First-principles data

Task: estimate the r2SCAN+rVV10 result for W$_{2}$TaS$_{2}$Se$_{4}$ (space group P3m1) (remark: without LO-TO splitting).
Answer: highest zone-center phonon 377 cm⁻¹

Q: What does r²SCAN give for cotunnite-type lead bromide (space group Pnma)?
A: The bulk modulus is 20 GPa.

Q: What does HISS give for GaInZrY (space group P4mm)?
A: The density of states within about 0.2 eV of the Fermi level is 0.618 states/eV per atom.

Q: What does MS1 give for TlLi$_{3}$ (space group Fm$\bar{3}$m) (biaxial ε$_{∥}$ = +0.5%, (111) plane)?
A: The density of states within about 0.2 eV of the Fermi level is 0.371 states/eV per atom, the mean Fermi velocity is 8.873 10⁵ m/s, the energy relative to the unstrained cell is -0.041 meV/atom and the mean in-plane stress, positive in tension is 0.373 GPa.

Q: What does TM give for Zn$_{4}$ScCa (space group Pmmm)?
A: The formation energy is -0.23 eV per atom.

Task: estimate the MS-B86bl result for lead dioxide (space group Pnma).
Answer: volume 13.9 Å³ per atom
As measured, PbO2 (P42/mnm) has a volume of 13.87 Å³/atom (diffraction).

Q: What does r²SCAN give for L12 CrPt3 (space group Pm-3m) (+2.25% biaxial strain in the (110) plane, other dimensions held) (remark: doubtful)?
A: The energy relative to the unstrained cell is 23.36 meV/atom.

Task: estimate the GGA-PBEsol result for CrCoCu$_{2}$O$_{4}$ (space group C2/m) (biaxial ε$_{∥}$ = -2.4%, (001) plane).
Answer: lattice constant a 4.773 Å, lattice constant b 2.817 Å, lattice constant c 11.53 Å, density 6.471 g/cm³, mean distance to the nearest neighbour 1.858 Å and shortest distance from O to its first shell of neighbours 1.837 Å